Simulation summary

Task: estimate the LDA result for CaF2 [Fm-3m].
Answer: average volume per atom 13 Å³/atom
When it is measured, the volume is 13.59 Å³/atom (diffraction).

Q: What does GGA-PBEsol give for AlNbRu2 [P4/mmm]?
A: The min. optical phonon freq. at Γ (imag. as negative) is 156.9 1/cm, the e-ph resistivity at room temperature (I ∥ ab) is 10.46 uOhm cm, the phonon-limited electrical resistivity ρc at room temperature is 29.52 uOhm cm, the electron-phonon coupling constant λ is 0.276 and the electronic mean free path ℓ at room temperature is 22.85 nm.

Q: What does GGA-PBE give for Pd2CaP2 [I4/mmm]?
A: The density of electronic states g(E) within roughly 0.2 eV on either side of the Fermi level is 0.376 states/eV per atom.

Q: What does PET-OMat-S (machine-learned potential) give for InAg [P3m1]?
A: The heat of formation is 0.0 eV per atom.

Task: estimate the rSCAN result for beta-NaN3 (relaxed from R3m) (remark: doubtful: it includes the strain energy of another functional's geometry).
Answer: energy difference ΔE with respect to the R-3m phase 0.01 meV atom⁻¹

Task: estimate the GGA-PBEsol result for dolomite MgCaC2O6 [R-3] (biaxially strained by -3% in the (0001) plane) (remark: doubtful).
Answer: direction-averaged hole mass mh (harmonic mean) 3.483 m₀

Q: What does GGA-PBEsol give for AlRu [P2_13]?
A: The density of electronic states g(E) within roughly 0.2 eV on either side of the Fermi level is 0.757 states/eV per atom, the Voigt–Reuss–Hill shear modulus is 84.23 GPa, the Hill-averaged Young's modulus is 222.2 GPa, the single-crystal elastic constant C11 is 295.3 GPa, the single-crystal elastic constant C12 is 159.6 GPa and the single-crystal elastic constant C44 is 97.33 GPa.
Measurements on AlRu (Pm-3m) find a shear modulus of 106 GPa (polycrystal, experimental column of Table 8). Measurements on AlRu (B2, Pm-3m) find a Young's modulus of 267 GPa.

Task: estimate the GGA-PBEsol result for tetragonal MgF2 (at 2 GPa).
Answer: average volume per atom 11 Å³/atom
In the lab, MgF2 (P42/mnm) at ambient pressure shows a volume of 10.88 Å³/atom (diffraction).